DFT results

Within GGA-PBEsol, BaNiGe3 in No. 107 is found to have a volume per atom of 20 Å³/atom. Within MEAM (force field), Co3Ni4 in No. 139 (under uniaxial strain of +2.4% in the [001] direction) is found to have a volume per atom of 11 Å³/atom. Within MACE-MPA-0 (machine-learned potential), Bi2RuTiO6 in No. 166 is found to have a volume per atom of 13 Å³/atom. Ba2WCuO6 in No. 139 (biaxial ε_∥ = +2%, (001) plane) was studied in SevenNet-0 (machine-learned potential), where its volume per atom equals 14 Å³/atom. In experiments on unstrained Ba2WCuO6 (I4/m), the volume is 13.37 Å³/atom (diffraction). TaTi3P4 in C2 was studied in PET-OMat-S (machine-learned potential), where its volume per atom equals 16 Å³/atom. BaCaCdSb2 in No. 36 (under uniaxial strain of +1% in the [100] direction) was studied in PET-OMAD-S (machine-learned potential), where its volume per atom equals 32 Å³/atom. SiH2Br2 in C2/c was studied in SevenNet-0+D3(BJ) (machine-learned potential), where its volume per atom equals 22 Å³/atom. Within MACE-MPA-0 (machine-learned potential), Sr2IrO4 in No. 123 (biaxial ε_∥ = -2%, (100) plane) is found to have a volume per atom of 16 Å³/atom. In experiments on unstrained Sr2IrO4 (I41/acd), the volume is 13.89 Å³/atom (diffraction). Within LDA, HfO3 in No. 63 (biaxial ε_∥ = +1%, (010) plane) is found to have a volume per atom of 11 Å³/atom. Kr in No. 166 was studied in r2SCAN+D3(BJ), where its volume per atom equals 45 Å³/atom. Cu3Pd3C2 in No. 155 was studied in GGA-PBEsol, where its volume per atom equals 12 Å³/atom. Cl in Cmce was studied in vdW-DF-cx, where its volume per atom equals 25 Å³/atom. As measured, it has a volume of 28.86 Å³/atom (113 K, diffraction). Within BEEF-vdW, stannite-type Cu2ZnSnS4 (under uniaxial strain of +2.25% in the [110] direction) is found to have a volume per atom of 21 Å³/atom. In experiments on unstrained Cu2ZnSnS4 (I-4), the volume is 20.02 Å³/atom (293 K, diffraction). Na2TeO4 in No. 139 was studied in SevenNet-0 (machine-learned potential), where its volume per atom equals 13 Å³/atom. In the lab, Na2TeO4 (Pbcn) shows a volume of 13.22 Å³/atom (diffraction). Ta2Ir5RuC4 in No. 139 was studied in MACE-MPA-0 (machine-learned potential), where its volume per atom equals 12 Å³/atom. SrGa2 in P6/mmm (+3% uniaxial strain along [1-100]) was studied in PBEsol+D3(BJ), where its volume per atom equals 25 Å³/atom. CoNiGe2Si2 in R3m (+2% biaxial strain in the (0001) plane) was studied in PET-OMat-S (machine-learned potential), where its volume per atom equals 14 Å³/atom. Within r2SCAN+rVV10, ordered TaNiGe0.5Si0.5 in No. 26 is found to have a volume per atom of 14 Å³/atom. RuFeZn4 in Pmmm was studied in LDA, where its volume per atom equals 12 Å³/atom. hexagonal TaSi2 was studied in r²SCAN, where its volume per atom equals 14 Å³/atom. When TaSi2 (P6422) is measured, the volume is 14.47 Å³/atom (diffraction). Within HSE, EuPd3B in No. 221 is found to have a volume per atom of 16 Å³/atom. In the lab, it shows a volume of 14.78 Å³/atom (diffraction). Within r²SCAN, Ir2Pd2CoNi3Si4 in No. 42 (Fmm2 atomic arrangement) is found to have a volume per atom of 12 Å³/atom. Within GGA-PBEsol, Ga2Sc3N5 in C2/m is found to have a volume per atom of 11 Å³/atom. Sn2Pb2GeSTe4 in No. 44 (biaxial ε_∥ = -0.5%, (001) plane) was studied in r²SCAN, where its volume per atom equals 31 Å³/atom.